Computed values

Task: estimate the PET-OMat-S (machine-learned potential) result for Cd2SeTe (P3m1) (-0.8% biaxial strain in the (0001) plane) (remark: without LO-TO splitting).
Answer: highest-frequency Γ mode without LO–TO splitting 165 1/cm

Q: What does CHGNet 0.3.0+D3(BJ) (machine-learned potential) give for HfO2 (P42/nmc) (+2% biaxial strain in the (110) plane) (remark: without LO-TO splitting)?
A: The highest-frequency Γ mode without LO–TO splitting is 650 1/cm.
In experiments on unstrained HfO2 (monoclinic, P21/c), the highest zone-centre phonon is 774 cm⁻¹ (highest Raman-active mode, Raman spectroscopy).

Q: What does PET-OMat-S (machine-learned potential) give for tetragonal MnFePt6 (P4/mmm, no. 123) (remark: without LO-TO splitting)?
A: The highest-frequency Γ mode without LO–TO splitting is 200 1/cm.

Task: estimate the DFT-PBEsol result for rock-salt BaS (Fm-3m) (+2% uniaxial strain along [001], other dimensions held) (remark: without LO-TO splitting).
Answer: highest-frequency Γ mode without LO–TO splitting 149 1/cm
Experimentally, unstrained BaS (Fm-3m) has a highest zone-centre phonon of 150 cm⁻¹ (infrared reflection TO mode).

Task: estimate the SevenNet-l3i5 (machine-learned potential) result for monoclinic Ga5AlN6 (Cm, no. 8) (remark: without LO-TO splitting).
Answer: highest-frequency Γ mode without LO–TO splitting 708 1/cm

Q: What does DFT-r2SCAN give for monoclinic silver orthovanadate (Ag3VO4) (C2/c, no. 15) (biaxially strained by -0.75% in the (001) plane) (remark: without LO-TO splitting)?
A: The highest-frequency Γ mode without LO–TO splitting is 816 1/cm.
Experimentally, unstrained Ag3VO4 (C2/c) has a highest zone-centre phonon of 822 cm⁻¹ (powder, 295 K, Raman spectroscopy).

Task: estimate the PET-MAD-S 1.6 (machine-learned potential) result for TaNbC2 (P4/mmm) (remark: without LO-TO splitting).
Answer: highest-frequency Γ mode without LO–TO splitting 515 1/cm

Task: estimate the PBE+D3(BJ) result for a 2D form of germanium (Ge) (remark: without LO-TO splitting).
Answer: highest-frequency Γ mode without LO–TO splitting 327 1/cm